[r2SCAN] Au2Ag2Ga in C2/c: lattice parameter along the a axis = 10.16 Å, b-axis length = 5.191 Å, unit-cell edge length c = 7.076 Å, density = 13.11 g cm⁻³, ⟨d_NN⟩ = 2.733 Å, ∠(a, c) of the conventional cell = 112.6 °
[SevenNet-0 (machine-learned potential)] SrCoSb in P6_3/mmc, No. 194: min. optical phonon freq. at Γ (imag. as negative) = 53.24 cm⁻¹
[HSE06] CoPtIr2Ge2Si6 in Pm, No. 6, biaxially strained by -1% in the (001) plane: computed band gap E_g = 0.00 eV
[GW (G₀W₀@r2SCAN)] HfPt2S6 in P-31m: computed E_g (direct) = 2.162 eV
[r2SCAN] Sn4Pb4SeSTe6 in P-1, No. 2: E_f = -0.40 eV per atom
[SCAN] cubic LaFeO3 in Pm-3m, No. 221: average volume per atom = 11.7 A^3/atom; vs lab value: LaFeO3 (Pnma): volume 12.10 Å³/atom (50 K, diffraction)
[r2SCAN] ZnSiSe in P3m1: average DOS within approximately ±0.2 eV of the Fermi level = 0.299 states/eV per atom, ⟨v_F⟩ = 8.824 10⁵ m/s
[PBEsol] BeCd3S2Te2 in R3m, No. 160: lattice parameter along the a axis = 4.187 Å, unit-cell edge length c = 41.39 Å, density = 5.277 g cm⁻³, ⟨d_NN⟩ = 2.434 Å
[optPBE-vdW] Pt4Cu3 in I4/mmm, No. 139: average DOS within approximately ±0.2 eV of the Fermi level = 1.073 states/eV per atom
[PET-OMat-S (machine-learned potential)] CoNi2Zn in P4/mmm, No. 123: bulk elastic modulus = 166 GPa
[PBEsol] Sc3Ru2Ga in P4/mmm, No. 123, biaxially strained by +1% in the (001) plane: average DOS within approximately ±0.2 eV of the Fermi level = 0.500 states/eV per atom, strain energy E_s = 2.390 meV atom⁻¹, mean in-plane stress (negative in compression) = 1.986 GPa
[PBEsol] CuZnF5 in C2/m: density = 4.466 g cm⁻³, ⟨d_NN⟩ = 1.875 Å, lattice parameter along the a axis = 9.337 Å, b-axis length = 3.685 Å, unit-cell edge length c = 6.157 Å, ∠(a, c) of the conventional cell = 128.2 °
[PBEsol] Cs2KMoBr6 in Fm-3m, No. 225: net magnetization = 0.30 Bohr magnetons per atom
[r2SCAN] CsNpAgS3 in Cmcm, No. 63, biaxially strained by +3.6% in the (001) plane: computed band gap E_g = 0.88 eV
[HSE06+D3] LaGaO3 in Pm-3m: average volume per atom = 11.5 A^3/atom; vs lab value: LaGaO3 (Pnma): volume 11.78 Å³/atom (diffraction)
[GAM] K2NiPbO4 in P2/m, No. 10, treated as non-magnetic (remark: doubtful: it includes the strain energy of another functional's geometry): ΔE relative to the ferromagnetic (FM) start = 787.6 meV per Ni atom
[r2SCAN] Hg2Cd2S3Se in Pmm2, No. 25: electron effective mass m* = 0.06 m₀
[r2SCAN] ZrCuAl in Imma (remark: doubtful: two programs disagree under PBEsol): average DOS within approximately ±0.2 eV of the Fermi level = 0.519 states/eV per atom, maximum local spin moment = 0.719 μ_B
[HSE06] B20 CrGe, ε_[111] = -0.75%, uniaxial (remark: doubtful: the cell isn't fully relaxed): net magnetization = 1.25 Bohr magnetons per atom
[LDA] Mn6CoAl in P4/mmm, No. 123 (remark: doubtful): E_f = -0.02 eV per atom
[PBEsol] CsRbLiSb in P2_1/m, No. 11 (remark: doubtful): hole conductivity effective mass (directional harmonic mean) = 1.620 m₀
[PBEsol] Ni2AuCuN in P4/mmm: E_f = -0.07 eV per atom
[PBEsol] Na2H2Te in C2/c (remark: doubtful): electron effective mass m* = 0.32 m₀
[vdW-DF] ordered Ga0.2Al0.8As in I-4m2, No. 119, ε = +2% along [110], all other strain components zero: electron effective mass m* = 0.14 m₀
[LDA] Ag3Cu2NiSn2 in R3m, No. 160: E_f = 0.08 eV per atom
[r2SCAN] Ru2P2SeS in P-1, P-1 order with 64% unlike pairs: E_f = -0.60 eV per atom
[DD-RSH-CAM] C7H3ClN2O2 in P-1, No. 2, ε_[010] = -0.8%, uniaxial: computed E_g (direct) = 5.830 eV
[PBEsol] HfZr3Pt4Pd8 in I4/mmm, No. 139: average volume per atom = 15.7 A^3/atom
[PBEsol] WGeO4 in P4/mmm, No. 123: average volume per atom = 9.6 A^3/atom
[r2SCAN] 3R-CuFeO2: E_f = -1.23 eV per atom; vs lab value: formation enthalpy -512.9 kJ/mol (298 K, Kubaschewski's thermochemical tables)
[HISS] Ti6IrBi in Pm-3, No. 200: average volume per atom = 16.7 A^3/atom
[r2SCAN] ordered Mo0.5W0.5Cr5 in P-1, No. 2: average volume per atom = 12.1 A^3/atom